Compound & Space group & System & measured & Theory & Remark & Result \\
\hline
PbGeSi3 & C2/m & - & - & DFT-PBEsol & - & calculated E_gap 0.0 eV \\
HfTi7O16 & P1 & +2% uniaxial strain along [001] & - & DFT-r2SCAN & - & lattice parameter a 5.151 Å; b 5.456 Å; unit cell dimension c 9.466 Å; D_calc 4.804 g/cm^3; mean nearest-neighbour (NN) spacing 1.901 Å; smallest first-neighbour distance of titanium 1.856 Å \\
La2O3 & Pnma & - & La2O3 (Ia-3): volume 18.62 Å³/atom (diffraction) & PET-OMat-S+D3(BJ) (machine-learned potential) & - & cell volume per atom 16 Å³/atom \\
ordered In0.5Ga0.25Al0.25N & Imm2 & -1% isotropic strain within the (001) plane & - & DFT-HSE06 & - & lattice parameter a 3.372 Å; b 9.148 Å; unit cell dimension c 6.812 Å; D_calc 6.043 g/cm^3; mean nearest-neighbour (NN) spacing 1.962 Å; smallest first-neighbour distance of aluminum 1.919 Å \\
FeIrNiGa & F-43m & - & - & DFT-r2SCAN & - & heat of formation -0.3 eV/atom \\
Fe3CoPtNi7 & Pmm2 & - & - & vdW-DF-cx & - & magnetization M 1.3 Bohr magnetons per atom \\
KSbF4 & C2 & - & - & DFT-PBEsol & doubtful & hole effective mass (harmonic mean over directions) 4.068 m0 \\
CoPt3 & Cmmm & - & - & DFT (LDA) & - & m_L (most magnetic element) 0.064 μ_B; Poisson's ratio (Hill) 0.324; isotropic aggregate V_P 4.784 km/s; speed of sound (shear waves, polycrystal) 2.442 km/s; Debye temperature derived from elastic moduli 339.4 K \\
NbFeIr2 & P4/mmm & - & - & DFT-PBEsol & - & lattice parameter a 3.830 Å; unit cell dimension c 3.771 Å; D_calc 16.00 g/cm^3; mean nearest-neighbour (NN) spacing 2.688 Å \\
VMo2 & I4/mmm & - & - & MS0 & - & calculated E_gap 0.0 eV \\
CuInW2O8 & C2/c & - & volume 11.68 Å³/atom (diffraction) & PET-MAD-S 1.6 (machine-learned potential) & - & cell volume per atom 12 Å³/atom \\
H4MnSb3NS6 & R3 & same cell size and shape as H4MnAs3NS6 & - & HISS & - & largest local spin magnetic moment μ_spin 4.587 μ_B \\
CoFe7 & Fm-3m & - & - & r2SCAN+rVV10 & - & heat of formation 0.1 eV/atom \\
CaNiSi2 & R-3m & - & - & DFT-r2SCAN & - & D_calc 3.701 g/cm^3; mean nearest-neighbour (NN) spacing 2.497 Å; lattice parameter a 3.858 Å; unit cell dimension c 16.18 Å; shortest distance between nickel and a neighbouring atom 2.322 Å \\
Ru7Pt & P-6m2 & - & - & WC & - & average DOS within approximately ±0.2 eV of the Fermi level 0.852 states/eV per atom \\
W3S2Se4 & P3m1 & +1.5% uniaxial deformation along [11-20], cell otherwise fixed & - & r2SCAN+D3(BJ) & - & CBM effective mass 0.40 m0 \\